{"formula": "Sb4Se4TeS", "sg": "No. 10", "case": "-1.5% (001) biaxial strain", "xc": "vdW-DF2", "volume [Å³ per atom]": 31.0}
{"formula": "Rb2Li2SeTe", "sg": "P4mm", "xc": "PBEsol+D3(BJ)", "volume [Å³ per atom]": 26.7}
{"formula": "zircon-type scandium orthovanadate", "xc": "DFT-r2SCAN", "volume [Å³ per atom]": 11.8, "expt.": "volume 11.79 Å³/atom (296 K, diffraction)"}
{"formula": "SrZn2P2", "sg": "I4/mmm", "xc": "DFT-r2SCAN", "volume [Å³ per atom]": 20.0}
{"formula": "CaZr2SO8", "sg": "Cmmm", "xc": "HISS", "volume [Å³ per atom]": 11.2}
{"formula": "In5P2As2Sb", "sg": "No. 8", "xc": "DFT-r2SCAN", "volume [Å³ per atom]": 28.6}
{"formula": "CoNiP", "sg": "No. 129", "xc": "SevenNet-0 (machine-learned potential)", "volume [Å³ per atom]": 11.4}
{"formula": "Ba4Ge3O10", "sg": "No. 139", "case": "uniaxial strain ε = +0.75% along [110]", "xc": "optPBE-vdW", "volume [Å³ per atom]": 13.7}